Task: estimate the optB86b-vdW result for hexagonal HfTiAl6 (P-6m2).
Answer: heat of formation -0.31 eV atom⁻¹

Task: estimate the HSE03 result for orthorhombic KRbCl2F2 (Cmcm) (remark: doubtful).
Answer: hole effective mass (harmonic mean over directions) 3.419 m_e

Q: What does r2SCAN+SOC give for tetragonal KCoO2 (P4/nmm) (remark: not the ground state)?
A: The magnetic moment is 1.00 μ_B/atom.

Q: What does r2SCAN+D3(BJ)-ATM give for YInO3 (Pnma) (+1.5% biaxial strain in the (001) plane)?
A: The total energy per atom referenced to zero strain is 4.908 meV/atom and the average in-plane normal stress (+ tensile, − compressive) is 4.007 GPa.

Q: What does r²SCAN give for orthorhombic Au3Zn (Cmmm) (lattice fixed to that of Au3Ag) (remark: doubtful)?
A: The avg. Fermi velocity vF is 11.27 10⁵ m/s.

Q: What does PBEsol on HSE06 bands + SOC give for trigonal InAlN2 (P3m1) (+0.75% uniaxial deformation along [0001])?
A: The orientation-averaged electron mobility at 300 K is 869.9 cm2/V·s, the electron mobility along the stress direction at 300 K is 842.8 cm2/V·s, the mean electron mobility transverse to the applied stress at 300 K is 883.4 cm2/V·s, the 300 K hole mobility μp, avg. over crystal directions is 33.33 cm2/V·s, the hole mobility along the stress direction at 300 K is 0.485 cm2/V·s and the average μh normal to the stress axis at 300 K is 49.74 cm2/V·s.

Q: What does r²SCAN give for rhombohedral Sn7S2SeTe4 (R3m)?
A: The lowest ω_opt(Γ) (< 0 if imaginary) is 18.56 cm-1.

Task: estimate the r²SCAN result for CaIrO3-type magnesium metasilicate (remark: without LO-TO splitting).
Answer: highest phonon wavenumber at q = 0 (without LO–TO splitting) 831 cm-1
Experimentally, MgSiO3 (R-3) has a highest zone-centre phonon of 802 cm⁻¹ (powder, 293 K, Raman spectroscopy).

Task: estimate the r2SCAN+D3(BJ) result for monoclinic CdSbO2F (P2_1/m) (+0.5% (100) biaxial strain).
Answer: d_max from O to its first coordination shell 2.144 Å and lattice strain perpendicular to the (100) planes -0.714 %

Task: estimate the LDA result for rhombohedral strontium hexafluorosilicate (R-3) (remark: doubtful: it includes the strain energy of another functional's geometry).
Answer: heat of formation -3.81 eV atom⁻¹

Q: What does HSE06+D3(BJ) give for trigonal TiVBr6 (P-31m)?
A: The volume is 27.0 Å³ per atom.

Task: estimate the r²SCAN result for rhombohedral CuCNTe (R3m).
Answer: elastic stiffness coefficient c13 21.45 GPa, elastic stiffness coefficient c33 156.8 GPa, elastic stiffness coefficient c44 7.12 GPa, Poisson's ratio (Hill) 0.341, longitudinal wave speed cL in a polycrystal 3.897 km s⁻¹ and transverse elastic wave velocity in the polycrystal 1.912 km s⁻¹